First-principles data

Within PET-OMat-S (machine-learned potential), a neutral Mn vacancy in WMn2Pt9 [P4/mmm] (24-atom cell, from the pure elements) is found to have an E_f of 1.90 eV. Within r²SCAN, Cs2MoCl4I2 [No. 139] is found to have an a of 7.842 Å and a unit-cell parameter c of 10.59 Å. Within GGA-PBEsol, Ag substituting for Ni (site 2 of 4) in Pd3Ni7 [P-6m2] (14.3% Ag) is found to have an a of 2.621 Å, a unit-cell parameter c of 20.99 Å, an avg. dopant–NN distance (12 neighbors) of 2.666 Å and a change in cell volume per atom of 5.229 %. the AuCu3-type YbTl3 (1 1 1) surface (5.4 Å film) was studied in GGA-PBEsol (remark: doubtful), where its work function φ equals 3.76 eV. Within r²SCAN, the In2AsSb (0 1 0) surface [No. 12] (10.1 Å film) is found to have an electronic DOS in a window of about ±0.2 eV centered on the Fermi energy of 0.274 states/eV per atom. The (0 0 1) surface of scandium sesquisulfide (Sc2S3) [No. 70] (10.9 Å film) was studied in GGA-PBEsol, where its conduction band minimum below the vacuum level equals 4.22 eV. Zr8AlIn3 intermetallic [No. 44] was studied in GGA-PBEsol, where its enthalpy of formation equals -0.32 eV per atom. Within HSE06, As substituting for N in MnCN2 [R-3m] (1 in 16) is found to have a calculated largest gap near E_F of 2.506 eV, a calculated HOMO-LUMO gap of 2.506 eV, a total spin moment m_s of the cell of 0.000 μ_B and a maximum atom-resolved spin moment of 4.460 μ_B. As measured, undoped MnCN2 (R-3m) has a band gap of 3.4 eV (powder, 295 K, N K-edge X-ray emission and absorption). Within r2SCAN+SOC, the point defect V_Si⁰ in Mo2CSi [No. 187] (36-atom cell, from the pure elements) is found to have an E_f of 1.51 eV. The (1 1 0) surface of WCo2Al intermetallic [No. 123] (7.6 Å film) was studied in HSE06, where its calculated energy band gap equals 0.00 eV. Within GGA-PBEsol, Zr3AlSe (zirconium aluminum selenide) [No. 63] is found to have an enthalpy of formation of -0.70 eV per atom. Within HSE06, the point defect Ar_i⁰ in Sr2Rh4AgSn3 intermetallic [No. 115] (30-atom cell, from the pure elements) (remark: doubtful: it includes the strain energy of another functional's geometry) is found to have an E_f of 4.90 eV. Within HSE06, the point defect V_Au⁰ (10-fold site) in Mn2Au3 intermetallic [No. 69] (30-atom cell) is found to have an electronic DOS in a window of about ±0.4 eV centered on the Fermi energy of 0.292 states/eV per atom, a total spin moment m_s of the cell of 0.000 μ_B and a maximum atom-resolved spin moment of 4.470 μ_B. Within GGA-PBEsol, the point defect B_i⁰ in Ca4Ag3Ge (calcium silver germanide) [No. 166] (32-atom cell) is found to have an electronic DOS in a window of about ±0.4 eV centered on the Fermi energy of 0.464 states/eV per atom. Within SG4, the (11-20) surface of RaGaAs (radium gallium arsenide) [No. 156] (13.1 Å film) is found to have an IP of 2.80 eV. The point defect V_Al⁰ in Al2BAs3 [No. 119] (30-atom cell, from the pure elements) was studied in LDA (remark: doubtful: it includes the strain energy of another functional's geometry), where its E_f equals 2.88 eV. LiSeAsS [Cm] was studied in GGA-PBEsol, where its minimum interatomic distance equals 2.199 Å. RaPbTeO6 [No. 149] was studied in GGA-PBEsol (remark: doubtful), where its reciprocal of the direction-averaged inverse hole effective mass equals 2.656 m0. The point defect Si_Al (next to 4 Al and 8 Ti) in Ti3TaAl4 intermetallic [No. 123] (1 in 16) was studied in PET-OMAD-S (machine-learned potential), where its ΔE_sub equals -0.59 eV. Within r2SCAN+SOC, the (1 0 1) surface of Ba2RhPdGa intermetallic [No. 129] (8.5 Å film) (remark: doubtful: it includes the strain energy of another functional's geometry) is found to have a surface energy of 0.72 J m-2. NaAg3ZrSe4 (sodium silver zirconium selenide) [No. 215] was studied in MACE-MPA-0 (machine-learned potential), where its mean atomic volume equals 28.6 Å3/atom. Sc3Ru2Cu intermetallic [No. 123] was studied in PET-OMat-S (machine-learned potential), where its incompressibility equals 111 GPa. Within GGA-PBEsol, the point defect O_Cl (2-fold site) in MgTl2Cl4 (magnesium thallium chloride) [No. 12] (5% O) is found to have a total spin moment m_s of the cell of 1 μ_B and a maximum atom-resolved spin moment of 0.248 μ_B. The point defect Zn_Nb in NbAu2 intermetallic [No. 191] (1 in 9) was studied in HSE06 (remark: doubtful: it includes the strain energy of another functional's geometry), where its ΔE_sub equals 0.94 eV.